First-principles data

Calculations on the (001) surface of RhAsS in P213 (8.6 Å film) with r2SCAN+D3(BJ) yield a calculated band gap of 0.26 eV. In experiments on bulk RhAsS (phase not stated), the band gap is 1.2 eV.
With HSE03, we obtain for the (110) surface of Ta2S3 in P21/m (11.4 Å film) (remark: doubtful: the gap is so narrow that the bands may be crossed or inverted) a calculated band gap of 0.09 eV.
With WC, we obtain for V6TeSe in Pm-3 a calculated band gap of 0.00 eV.
Calculations on TaNbAs4 in No. 1 with HISS yield a calculated band gap of 0.00 eV.
Calculations on the (100) surface of Hg2SeTe in Pmn21 (9.0 Å film) with HSE12 yield a calculated band gap of 1.54 eV.
With HSE03, we obtain for Hf2Nb3MoN6 in No. 38 a calculated band gap of 0.00 eV.
Calculations on SrTiN2 in No. 129 with HSE yield a calculated band gap of 1.99 eV. In experiments on it, the band gap is 1.63 eV (polycrystal, optical absorption edge).
With PBEsol+DMFT, we obtain for a (10-10) slab of V2CrB6 in No. 191 (film 8.9 angstroms in thickness) a calculated band gap of 0.00 eV.
Calculations on a (0 1 0) slab of Pb5HgTe6 in No. 12 (film 6.8 angstroms in thickness) with HSE yield a calculated band gap of 0.25 eV.
With HISS+SOC, we obtain for a two-dimensional crystal of MgAu2F8 in No. 12 (layer count 1) a calculated band gap of 5.29 eV.
Calculations on YZr2Zn9 in No. 166 with HISS yield a calculated band gap of 0.00 eV.
With GGA-PBEsol, we obtain for the (11-20) surface of HgAs2 in P-3m1 (9.2 Å film) a calculated band gap of 0.56 eV.
Calculations on a (0 1 0) slab of Pb2Cd2S3Te in No. 8 (film 4.1 angstroms in thickness) with HSE (remark: doubtful: the cells may differ in a second way, such as a distortion that only some of them made, so their differences needn't come from the stated change) yield a calculated band gap of 3.19 eV.
With HSEsol, we obtain for Ca3Ni7Si2 in No. 166 a calculated band gap of 0.00 eV.
With HISS+SOC, we obtain for a sheet of ZrOTe in P4/nmm (1 layer) a calculated band gap of 1.48 eV.
With HSE, we obtain for a (0 1 0) slab of BiNbO4 (bismuth niobate) in No. 15 (film 16.8 angstroms in thickness) a calculated band gap of 3.75 eV. Experiment gives bulk BiNbO4 (phase not stated) a band gap of 3.5 eV.